{"compound": "c-boron nitride", "system": "+1.5% [110]/[001] shear strain", "method": "HSE06+BSE", "refractive index at 589 nm with excitons": 2.243, "measured": "unstrained BN (zincblende, F-43m): refractive index 2.117 (visible range)"}
{"compound": "trigonal Ca₃S₂Se", "space_group": "P-3m1, no. 164", "method": "DFT (PBEsol)", "elastic constant C13 [GPa]": 37.29, "elastic constant C33 [GPa]": 99.90, "elastic constant C44 [GPa]": 47.06, "Poisson's ratio (Hill average)": 0.225, "longitudinal speed of sound in a polycrystal [km/s]": 5.954, "transverse speed of sound in a polycrystal [km/s]": 3.549}
{"compound": "Ca2In3GaTe8", "space_group": "Pm", "system": "+3.6% biaxial strain in the (010) plane", "method": "optPBE-vdW", "calculated band gap [eV]": 0.70}
{"compound": "brookite titanium dioxide", "space_group": "Pbca, no. 61", "system": "+2.25% [100]/[001] shear strain", "method": "rigid-ion Morse (force field)", "lowest optical phonon at the zone centre (negative if imaginary) [cm⁻¹]": 148.9}
{"compound": "Zr2As", "space_group": "I4/mmm", "system": "at 16 GPa", "method": "r2SCAN meta-GGA", "lowest optical phonon at the zone centre (negative if imaginary) [cm⁻¹]": 106.8}
{"compound": "Pb2Ti3O8", "space_group": "C2/m", "method": "DFT (PBEsol)", "remark": "without LO-TO splitting", "highest zone-center phonon frequency [cm⁻¹]": 661}
{"compound": "monoclinic Ga₃IrY₂", "space_group": "Cm, no. 8", "method": "r2SCAN meta-GGA", "formation energy [eV per atom]": -0.84}
{"compound": "orthorhombic Ga₂ZnInBa", "space_group": "F222, no. 22", "method": "MACE-MPA-0 (machine-learned potential)", "volume [Å³ per atom]": 24.5}
{"compound": "rhombohedral TlAlK₂I₆", "space_group": "R3, no. 146", "system": "in the unit cell of K₂ScTlI₆", "method": "HISS", "calculated smallest direct gap [eV]": 3.270}
{"compound": "tetragonal Al₃CuAs₂Te₂", "space_group": "P-4m2, no. 115", "method": "DFT (PBEsol)", "hole mass (harmonic mean over directions) [m_e]": 0.264, "shear modulus (Hill average) [GPa]": 31.07, "Young's modulus (Hill average) [GPa]": 80.38, "elastic constant C11 [GPa]": 114.1, "elastic constant C12 [GPa]": 30.72}
{"compound": "trigonal IrBaSiO₆", "space_group": "P312, no. 149", "system": "under uniaxial strain of -2% in the [11-20] direction", "method": "HSE06 hybrid DFT", "largest spin moment on one atom [μB]": 1.352, "energy relative to the unstrained cell [meV/atom]": 2.973, "uniaxial stress, positive in tension [GPa]": -3.409}
{"compound": "orthorhombic Al₃GaScAs₅", "space_group": "Imm2, no. 44", "method": "DFT (PBEsol)", "hole mass (harmonic mean over directions) [m_e]": 0.465, "shear modulus (Hill average) [GPa]": 13.82, "Young's modulus (Hill average) [GPa]": 38.85, "Poisson's ratio (Hill average)": 0.405, "longitudinal speed of sound in a polycrystal [km/s]": 4.664}
{"compound": "L12 TiIr3", "space_group": "Pm-3m", "system": "+1% biaxial strain in the (111) plane", "method": "HSE06 hybrid DFT", "volume [Å³ per atom]": 14.3, "measured": "unstrained TiIr3 (Pm-3m): volume 14.36 Å³/atom (diffraction)"}
{"compound": "tetragonal PbMg₂SiSb₄", "space_group": "I-4, no. 82", "system": "-0.8% (001) biaxial strain", "method": "r2SCAN meta-GGA", "remark": "without LO-TO splitting", "highest zone-center phonon frequency [cm⁻¹]": 328}
{"compound": "tetragonal AlInNi₂Pt₂Ti₂", "space_group": "P-4m2, no. 115", "method": "DFT (PBEsol)", "elastic constant C33 [GPa]": 213.8, "elastic constant C44 [GPa]": 74.74, "Poisson's ratio (Hill average)": 0.402, "longitudinal speed of sound in a polycrystal [km/s]": 4.673, "transverse speed of sound in a polycrystal [km/s]": 1.895, "elastic Debye temperature [K]": 262.3}
{"compound": "Ba2SrNP", "space_group": "P4/mmm", "method": "HSE06 hybrid DFT", "mean electron effective mass [electron masses]": 0.21}